Calculated properties

formula & symmetry & theory & bulk modulus [GPa] & measured \\
\hline
perovskite CaSnO$_3$ & - & DFT (r2SCAN) & 166 & bulk modulus = 163 GPa (high-pressure diffraction) \\
orthorhombic Mn-Pd-Ga compound Mn$_{13}$Pd$_7$Ga & Imm2 & DFT (r2SCAN) & 116 & - \\
monoclinic sodium actinium bismuth selenide Na$_3$AcBi$_2$Se$_6$ & C2/m & r2SCAN+rVV10 & 38 & - \\
tetragonal manganese iron boride MnFeB & P4/mbm & DFT (r2SCAN) & 175 & - \\
orthorhombic lithium cobalt oxide Li$_5$CoO$_4$ & Aea2 & r2SCAN+U & 87 & - \\
CaFeNbO6Sr & Cc & DFT (r2SCAN) & 154 & - \\
orthorhombic PbFe$_2$TeO$_6$ & Cmc2$_1$ & r2SCAN+U & 90 & - \\
MnV5N3 & Cm & DFT (r2SCAN) & 238 & - \\